DFT results

Crystal; Space group; System; measured; Functional; Remark; Result
orthorhombic ordered RhCd₀.₅Hg₁.₅; Cmmm, #65; +3% uniaxial strain along [010], other dimensions held; -; HISS+SOC; -; "N(E) within ~0.2 eV of EF 0.247 states/eV per atom; total energy per atom referenced to zero strain 7.966 meV per atom; longitudinal stress in uniaxial tension (+) or compression (−) 4.533 GPa"
L10 CoPd; -; -; CoPd (alloy, Fm-3m): ordered moment = 2 μB (for Co, neutron diffuse scattering); optB88-vdW; -; "N(E) within ~0.2 eV of EF 1.272 states/eV per atom; Fermi velocity averaged over the Fermi surface 3.094 10⁵ m/s; spin polarization ratio near the Fermi energy -77.88 %; largest on-site spin moment 1.873 μ_B"
tetragonal ZnAl₂Se₄; I-42m, #121; +2% biaxial strain in the (110) plane; -; HSE06 hybrid DFT; -; ε⊥ (normal to the (110) plane) -0.641 %
tetragonal ScMnRh₂; P4/mmm, #123; -; -; r2SCAN meta-GGA; -; mean atomic volume 15 Å^3/atom
CsCa2TaO5; Immm; -; -; HSE06 hybrid DFT; -; mean atomic volume 15 Å^3/atom
GaSe; C2/m; -; -; r²SCAN+D3(BJ); -; minimum optical phonon frequency ω_min at the Γ point (imaginary modes negative) 52.35 cm⁻¹
orthorhombic SrCa₂As₂P; Amm2, #38; -; -; TM; -; mean atomic volume 27 Å^3/atom
orthorhombic La₂Ga₃C; Imm2, #44; -; -; MS0; -; mean atomic volume 20 Å^3/atom
monoclinic AuPS₂; Pm, #6; +1% biaxial strain in the (100) plane; -; vdW-DF2; without LO-TO splitting; highest-frequency Γ mode without LO–TO splitting 519 cm⁻¹
tetragonal ordered In₀.₈Ga₀.₂P₀.₈As₀.₂; I-4m2, #119; at 2 GPa; -; HSE06 hybrid DFT; -; "unit-cell edge length a 4.094 Å; length of lattice vector c 29.14 Å; density 4.948 g/cc; mean nearest-neighbour (NN) spacing 2.495 Å; d_min(In–first shell) 2.526 Å; first-shell In bond distance (max.) 2.585 Å"
tetragonal Sr₃Sc₂O₅S; P4/mmm, #123; +2.25% biaxial strain in the (001) plane; -; DFT (PBEsol); -; mean atomic volume 16 Å^3/atom
tetragonal Pb₂AlNbO₆; P4/mmm, #123; -; -; DFT (PBEsol); doubtful; electron band mass 0.41 m_e